| compound | symmetry | case | theory | remark | result | measured |
|---|---|---|---|---|---|---|
| wurtzite GaSb | #186 | - | PET-MAD-S 1.6+D3(BJ) (machine-learned potential) | - | arithmetic mean of the Voigt and Reuss shear moduli 31.61 GPa; Young's modulus (Voigt–Reuss–Hill average) 78.77 GPa; elastic tensor component C11 97.04 GPa; elastic tensor component C12 34.80 GPa; elastic tensor component C13 21.50 GPa; elastic tensor component C33 115.9 GPa | GaSb (F-43m): shear modulus = 34 GPa (polycrystal, 298 K); GaSb (cubic, F-43m): Young's modulus = 76 GPa (298 K) |
| intermetallic MnFeCo | #107 | - | PBE | - | ΔE_f 0.05 eV atom⁻¹ | - |
| Cu3PTe4 | #121 | -2% biaxial strain in the (100) plane | r²SCAN | - | near-Fermi-level density of states (DOS, window half-width ≈ 0.2 eV) 0.139 states/eV per atom; strain energy E_s 5.022 meV/atom; average in-plane stress (tensile positive) -1.566 GPa | - |
| intermetallic MnRu2Al | #139 | -3% biaxial strain in the (001) plane | LDA | - | near-Fermi-level density of states (DOS, window half-width ≈ 0.4 eV) 0.535 states/eV per atom; maximum spin magnetic moment on a single atom 2.295 μ_B | - |
| CsGaRe2O6 | P4/mmm | -3% biaxial strain in the (001) plane | PBE | - | total magnetic moment per atom 0.05 μB per atom | - |
| WSn2S6 | - | sheet | PBE | - | theoretical energy band gap 0.00 eV | - |
| intermetallic MnFe3 | #12 | - | PBE | - | ΔE_f 0.05 eV atom⁻¹ | - |
| CaN8Si6 | #44 | - | PBEsol+D3(BJ) | - | CBM effective mass 1.32 mₑ | - |
| Ge3Si3N8 | P-6 | - | r²SCAN | - | theoretical E_g^dir 3.797 eV | - |
| intermetallic VMn2Hf | #225 | - | BLYP | doubtful | near-Fermi-level density of states (DOS, window half-width ≈ 0.2 eV) 0.709 states/eV per atom; average Fermi velocity 3.821 10⁵ m/s; spin polarization near the Fermi level -42.67 %; maximum spin magnetic moment on a single atom 0.689 μ_B | - |
| titanium aluminum silicide (Ti4AlSi3) | #139 | - | PET-MAD-S 1.6 (machine-learned potential) | without LO-TO splitting | highest optical phonon frequency at Γ 403 cm^-1 | - |
| LuTaO4 | P-4m2 | - | PBE | - | lowest Γ-point phonon frequency excluding acoustic modes (imaginary reported as negative) -163.9 cm^-1; mean clamped-ion dielectric constant 5.854; long-wavelength index of refraction (isotropic average) 2.420; birefringence Δn (n_e − n_o) -0.283 | LuTaO4 (M'-type fergusonite, P2/a, P2/c): electronic permittivity = 4.18 (ceramic, 300 K, infrared reflectivity fit) |
| indium gallium aluminum phosphide (InGa4AlP6) | #8 | +1% biaxial strain in the (100) plane | PBEsol | - | theoretical E_g^dir 1.299 eV | - |
| potassium copper oxide (KCuO) | #216 | - | PBE | without LO-TO splitting | highest optical phonon frequency at Γ 274 cm^-1 | - |
| rhombohedral BaTiO3 | R3m | -0.8% biaxial strain in the (10-10) plane | rigid-ion Morse (force field) | doubtful | strain energy E_s 1.699 meV/atom; average in-plane stress (tensile positive) -2.679 GPa | - |
| calcium boride (CaB6) | #221 | - | r²SCAN | - | ΔE_f -0.48 eV atom⁻¹ | formation enthalpy = -28.6 kcal/mol (298 K) |
| B3COs2 | #31 | at 12 GPa | PBE | - | V/N 8.8 Å³ per atom | - |
| titanium molybdenum nitride (TiMoN) | #15 | - | PBEsol | - | near-Fermi-level density of states (DOS, window half-width ≈ 0.4 eV) 0.575 states/eV per atom | - |
| sodium yttrium zirconium oxide (NaYZr2O6) | #38 | started as Amm2 | MACE-MPA-0 (machine-learned potential) | - | V/N 14.6 Å³ per atom | - |
| Cd4SSeTe2 | #6 | +1% uniaxial strain along [010] | PET-MAD-S 1.6 (machine-learned potential) | - | V/N 31.1 Å³ per atom | - |
| beryllium sulfide (BeS2) | #66 | +1.5% biaxial strain in the (001) plane | PBEsol | - | CBM effective mass 0.29 mₑ | - |
| Co4FePt3 | I4/mmm | +2% biaxial strain in the (001) plane | PBEsol | - | total magnetic moment per atom 1.37 μB per atom | - |
| Ge2ZrNbO6 | Pmm2 | - | LDA | - | near-Fermi-level density of states (DOS, window half-width ≈ 0.2 eV) 0.221 states/eV per atom | - |
| La7Ni3 | P63mc | +1% biaxial strain in the (10-10) plane | MACE-MPA-0 (machine-learned potential) | - | strain energy E_s 0.891 meV/atom; average in-plane stress (tensile positive) 0.496 GPa | - |
| C3Pb2Si3Sn2 | #160 | at 8 GPa | LDA | - | near-Fermi-level density of states (DOS, window half-width ≈ 0.2 eV) 0.275 states/eV per atom | - |
| Ge4SiSn3 | #156 | -1% biaxial strain in the (11-20) plane | PBE | - | strain perpendicular to the (11-20) plane 1.223 % | - |
| PbS | Cmcm | - | r2SCAN+rVV10 | - | V/N 25.8 Å³ per atom | PbS (Fm-3m): volume = 25.86 Å³/atom (120 K, diffraction) |
| antifluorite K2S | - | - | LDA | - | V/N 31.1 Å³ per atom | volume = 33.65 Å³/atom (diffraction) |
| magnesium cadmium telluride (MgCdTe2) | #160 | - | PBEsol | - | V/N 33.8 Å³ per atom | - |
| magnesium zirconium titanium oxide (Mg2ZrTiO6) | #123 | - | PW91 | - | CBM effective mass 0.28 mₑ | - |
| AlP2Sb | #115 | on the lattice of GaAlP2 | LDA | - | near-Fermi-level density of states (DOS, window half-width ≈ 0.2 eV) 0.481 states/eV per atom; average Fermi velocity 5.909 10⁵ m/s | - |
| barium strontium zirconium sulfide (BaSrZr2S6) | #187 | - | MACE-MPA-0 (machine-learned potential) | - | V/N 25.9 Å³ per atom | - |